CuTlO2 (space group P4/mmm), at 12 GPa, started as P4/mmm by PBE+D4+U → mean Fermi velocity 5.778 10⁵ m/s
In3Te2S (space group P-3m1) by DFT-PBE → energy of formation -0.31 eV per atom
Fe3Co3Ga2C (space group P4mm), biaxially strained by +0.5% in the (001) plane by DFT-PBE → net moment 0.80 μB per atom
ordered Sn0.5Si0.5O2 (space group Cmmm), biaxially strained by -1.5% in the (001) plane by rev-vdW-DF2 → theoretical band gap 1.89 eV
layered hexagonal ScN by PET-MAD-S 1.6 (machine-learned potential) → volume 13.3 Å³ per atom [measured: ScN (Fm-3m): volume = 10.94 Å³/atom (diffraction)]
ordered Ge0.25Si0.75 (space group P-4m2), biaxially strained by +2.4% in the (100) plane by DFT-PBE → theoretical band gap 0.24 eV
WFeCu2Sb2 (space group P4mm), +4.5% uniaxial strain along [110] by DFT-PBEsol → volume 16.2 Å³ per atom
ordered Ga0.5Al1.5Se3 (space group Cm) by DFT-r2SCAN → energy of formation -0.86 eV per atom